Computed values

| formula | symmetry | case | functional | result | lab value |
|---|---|---|---|---|---|
| TiHf4C2N3 (010) | No. 71 | 9.0 Å slab | HSE06 hybrid DFT | work function 2.64 eV | - |
| NbCuK2Se4 | No. 70 | - | r2SCAN meta-GGA | lattice constant a 5.731 Å; lattice constant b 13.64 Å; lattice constant c 24.15 Å; density 3.875 g/cm³; mean distance to the nearest neighbour 2.687 Å; shortest distance between two atoms 2.413 Å | a = 5.745, b = 13.444, c = 23.907 Å (on the paper's own axes) |
| TiRb2Cl4Br2 (100) | No. 139 | 10.7 Å slab | r2SCAN+D3(BJ)-ATM | surface energy 0.18 J/m2 | - |
| AlIrF6 | No. 148 | Ir-site Mn (Mn_Ir), 1 of 4 replaced | r2SCAN meta-GGA | substitution energy -5.02 eV | - |